KAg2SbS4 (space group I-42m)
functional: vdW-DF2
a-axis length: 7.083 Å
c lattice constant: 9.001 Å
lab value: a = 6.886, c = 8.438 Å (diffraction)

tetragonal Cr₅Si₃
functional: rVV10
spin contribution to the Cr magnetic moment: 0.00 μB
spin contribution to the Si magnetic moment: 0.00 μB

EuO (space group Fm-3m)
functional: PBE+D3
P-wave velocity: 4.67 km/s
S-wave velocity VS: 2.75 km/s
TD: 361 K
lab value: Debye temperature 350 K

Ag₇PbP₃S₁₂ (space group P2₁/c)
functional: PBE0
remark: it relaxed far from the starting structure
atomic volume: 22.7 Å³ per atom
lab value: volume 21.37 Å³/atom (293 K, diffraction)

NaCl-type TmAs
functional: r²SCANh
atomic volume: 23.3 Å³ per atom
lab value: volume 23.28 Å³/atom (diffraction)

CaMg2Bi2 (space group P-3m1)
functional: HSEsol
formation energy per atom: -0.69 eV atom⁻¹

marcasite-type RuSb₂
functional: DFT-HSE06
formation energy per atom: -0.42 eV atom⁻¹
lab value: formation enthalpy -50.4 kJ/mol, or -0.174 eV per atom (give or take 0.016, by direct synthesis calorimetry)

MgO (space group Fm-3m)
functional: DFT-r2SCAN
remark: of the electrons alone, at long wavelengths
RI: 1.73
birefringence δ: 0.000
lab value: refractive index 1.736 (mean index)

cubic Laves phase ZrCo₂
functional: vdW-DF2
spin contribution to the Zr magnetic moment: 0.07 μB
spin contribution to the Co magnetic moment: 0.30 μB

wolframite-type NiWO₄, r2SCAN+U relaxed structure
functional: G0W0@HSE06
theoretical band gap Eg: 4.60 eV
lab value: band gap 2.97 eV (wolframite)

Hg₃AsS₄Br (space group P6₃mc)
functional: DFT-HSE06
theoretical band gap Eg: 2.53 eV
lab value: band gap 2.43 eV (optical absorption)

rock-salt BaSe
functional: PBE0
electronic dielectric constant: 4.62
lab value: electronic permittivity 4.97 (rock-salt)

LiCu₃TiS₄ (space group P4̄3m)
functional: DFT-PBE
formation energy per atom: -0.85 eV atom⁻¹

monoclinic Ga₂O₃, r2SCAN-D4 optimized structure
functional: DFT-r2SCAN
remark: of the electrons alone, at long wavelengths
RI: 1.94
birefringence δ: 0.0321
lab value: refractive index 1.95 (β, at 589 nm)

millerite (NiS) (space group R3m)
functional: revTPSS
formation energy per atom: -0.32 eV atom⁻¹
lab value: formation enthalpy -82 kJ/mol (millerite, 298.15 K)

MnAl₂O₄ spinel (space group Fd3̄m)
functional: LAK
theoretical minimum direct band gap: 3.44 eV